{"compound": "Au3AgIn(11-20) slab", "space_group": "P3m1", "system": "d_slab = 6.9 Å", "method": "PBE", "electron work function [eV]": 4.59}
{"compound": "TaWS4", "space_group": "P-6m2", "system": "Sb substitutional on S (next to 3 W), 6.25% Sb substitution", "method": "optB88-vdW", "electronic DOS in a window of about ±0.4 eV centered on the Fermi energy [states/eV per atom]": 0.523}
{"compound": "Li4Fe4PAs3", "space_group": "Amm2", "method": "SevenNet-l3i5 (machine-learned potential)", "ΔH_f [eV atom⁻¹]": -0.53}
{"compound": "defect chalcopyrite HgIn2Te4", "space_group": "I-4", "system": "neutral H interstitial, 35-atom cell", "observed": "undoped HgIn2Te4 (defect chalcopyrite (uncertain), I-4): band gap = 0.86 eV (298 K)", "method": "LDA", "theoretical largest spacing between adjacent energy levels near the Fermi level [eV]": 0.439, "theoretical HOMO-LUMO gap [eV]": 0.000}
{"compound": "TaMnFe4", "space_group": "P63mc", "method": "MACE-MPA-0 (machine-learned potential)", "c44 [GPa]": 75.27, "ν (Hill average)": 0.257}
{"compound": "ordered Ga0.5Al0.5As(100) slab", "space_group": "Pmn21", "system": "d_slab = 8.1 Å", "method": "LDA", "electron affinity (EA) [eV]": 4.32}
{"compound": "trimagnesium diphosphide(11-20) slab", "space_group": "P-3m1", "system": "d_slab = 8.3 Å", "method": "r2SCAN", "remark": "doubtful: it includes the strain energy of another functional's geometry", "E_surf [J m-2]": 0.96}
{"compound": "Hf3Ti", "space_group": "Imm2", "method": "PBEsol", "ΔH_f [eV atom⁻¹]": 0.03}
{"compound": "indium monobismuthide", "space_group": "P4/nmm", "method": "PBEsol", "electronic DOS in a window of about ±0.4 eV centered on the Fermi energy [states/eV per atom]": 0.341}
{"compound": "scandium orthoaluminate", "space_group": "R3c", "method": "PBE0", "theoretical energy gap [eV]": 7.46}
{"compound": "Ta3TiC4", "space_group": "Pm-3m", "system": "Zr substitutional on Ti, 1 of 4 replaced", "method": "PBE", "length of lattice vector a [Å]": 4.468, "⟨d_NN⟩ (dopant site, 6-fold coordination) [Å]": 2.287, "change in cell volume per atom [%]": 1.345}
{"compound": "MnBi2Te4", "space_group": "R-3m", "system": "freestanding sheet, thickness 1 layer", "method": "vdW-DF-cx", "ionization potential (IP) [eV]": 4.84}
{"compound": "Ta2SnGeO8", "space_group": "I-4", "method": "MACE-MPA-0 (machine-learned potential)", "G_VRH [GPa]": 34.92, "Young's modulus (Voigt–Reuss–Hill average) [GPa]": 97.44, "largest normal-mode wavenumber at the simulation cell's Brillouin-zone center [1/cm]": 718.6}
{"compound": "thallium monoiodide", "system": "(110)-cut slab, about 15 Å thick, with potassium in place of the outermost thallium", "method": "HSE06@PBE", "ionization potential (IP) [eV]": 5.34}
{"compound": "CsTlPb2F6", "space_group": "R3", "system": "neutral vacant Pb site (site 1 of 2), supercell of 30 atoms", "method": "HSE06@PBE", "theoretical largest spacing between adjacent energy levels near the Fermi level [eV]": 2.704, "theoretical HOMO-LUMO gap [eV]": 1.569}
{"compound": "NiGe", "space_group": "R-3m", "system": "(11-20) surface, 9.8 Å film", "method": "PBEsol", "electron work function [eV]": 4.68}
{"compound": "ordered Ge0.5Si0.5O2(100) slab", "space_group": "Cmmm", "system": "d_slab = 9.2 Å", "method": "PBEsol", "electron affinity (EA) [eV]": 5.13}
{"compound": "Mg2HfSiAs4", "space_group": "I-4", "method": "PBEsol", "longitudinal acoustic velocity (polycrystalline average) [km/s]": 4.176, "speed of sound (shear waves, polycrystal) [km/s]": 1.790, "Debye temperature (elastic) [K]": 205.0}
{"compound": "rock-salt lanthanum monoantimonide(001) slab", "system": "d_slab = 9.8 Å", "method": "PBE", "remark": "doubtful", "electronic DOS in a window of about ±0.2 eV centered on the Fermi energy [states/eV per atom]": 0.086}
{"compound": "IrCuAl2", "space_group": "Cmme", "method": "PBEsol", "theoretical energy gap [eV]": 0.00}
{"compound": "MgGeP2", "space_group": "I-42d", "method": "r2SCAN", "c44 [GPa]": 51.34, "ν (Hill average)": 0.288, "longitudinal acoustic velocity (polycrystalline average) [km/s]": 6.328, "speed of sound (shear waves, polycrystal) [km/s]": 3.451, "Debye temperature (elastic) [K]": 409.1}
{"compound": "SnSi4C3Ge2(11-20) slab", "space_group": "R3m", "system": "d_slab = 7.0 Å", "method": "r2SCAN", "electron work function [eV]": 4.67}
{"compound": "Sc3In2GaN6", "space_group": "C2/m", "method": "HSE06", "theoretical direct band gap [eV]": 1.487}
{"compound": "dialuminum trisulfide(10-10) slab", "space_group": "R-3c", "system": "d_slab = 3.5 Å", "method": "PW91", "remark": "doubtful: it includes the strain energy of another functional's geometry", "E_surf [J m-2]": 0.09}
{"compound": "ordered Sn0.5Si0.5O2(100) slab", "space_group": "Pmn21", "system": "d_slab = 7.4 Å", "method": "HSE06@PBE", "ionization potential (IP) [eV]": 7.85}
{"compound": "Janus PtSSe", "space_group": "P3m1", "system": "sheet, 3 layers", "method": "PBE", "remark": "doubtful", "electronic DOS in a window of about ±0.2 eV centered on the Fermi energy [states/eV per atom]": 0.144}
{"compound": "ordered Mg0.5Zn0.5O(110) slab", "space_group": "P4/mmm", "system": "d_slab = 17.0 Å", "observed": "Mg0.5Zn0.5O (alloy, P63mc): band gap = 4.5 eV (film)", "method": "r2SCAN+D4", "theoretical direct band gap [eV]": 3.509}
{"compound": "FeCo7", "space_group": "P4/mmm", "method": "PBEsol", "length of lattice vector a [Å]": 3.471, "c-axis length [Å]": 6.973}
{"compound": "IrWO5", "space_group": "Amm2", "system": "Ta substituting for W, 1 in 4", "method": "revPBE", "electronic DOS in a window of about ±0.4 eV centered on the Fermi energy [states/eV per atom]": 0.264}
{"compound": "L12 Ni3Mn", "space_group": "Pm-3m", "system": "(111) surface, 8.1 Å film", "method": "PBE", "remark": "doubtful: it includes the strain energy of another functional's geometry", "E_surf [J m-2]": 1.99}
{"compound": "PbSbS2Br(100) slab", "space_group": "C2/m", "system": "d_slab = 6.8 Å", "method": "PBEsol", "E_surf [J m-2]": 0.35}
{"compound": "Ba2ZnO3(001) slab", "space_group": "C2/c", "system": "d_slab = 18.7 Å", "method": "PBEsol", "theoretical energy gap [eV]": 2.46}